At the rVV10 level, Hf1 S2 Se2 Sn1 in P3m1 (uniaxial strain ∥ [11-20]: -2.25%, transverse dimensions constant) (remark: without LO-TO splitting) shows a highest zone-center phonon frequency of 314 cm-1. According to DFT-PBEsol, Cu2 Ga1 In1 O4 in C2/m (pressure: 7.5 GPa) (remark: without LO-TO splitting) has a highest zone-center phonon frequency of 720 cm-1. At the PET-OMat-S (machine-learned potential) level, Fe6 Ni5 Pt1 in P4/mmm (remark: without LO-TO splitting) shows a highest zone-center phonon frequency of 274 cm-1. At the DFT-PBE level, Bi1 O4 Sb1 in Cmmm (uniaxial strain ε = +2.4% along [010]) (remark: without LO-TO splitting) shows a highest zone-center phonon frequency of 661 cm-1. In experiments on unstrained Bi1 O4 Sb1 (C2/c), the highest zone-centre phonon is 783 cm⁻¹ (powder, Raman). At the PBE+D3(BJ) level, β-GaS in P63/mmc (-2.25% biaxial strain in the (0001) plane) (remark: without LO-TO splitting) shows a highest zone-center phonon frequency of 374 cm-1. Experimentally, unstrained GaS (β, P63/mmc) has a highest zone-centre phonon of 360.6 cm⁻¹ (single crystal, 298 K, A1g, highest Raman-active mode, Raman scattering). At the DFT (LDA) level, ordered In0.5Ga0.5As in P-4m2 (keeping the InGaP2 lattice) (remark: without LO-TO splitting) shows a highest zone-center phonon frequency of 297 cm-1. According to DFT-PBEsol, CdHgS2 in P-4m2 (+4.5% shear strain between [110] and [001]) (remark: without LO-TO splitting) has a highest zone-center phonon frequency of 278 cm-1. According to optB88-vdW, ordered Ge0.5Sn0.5N in R-3m (remark: without LO-TO splitting) has a highest zone-center phonon frequency of 423 cm-1.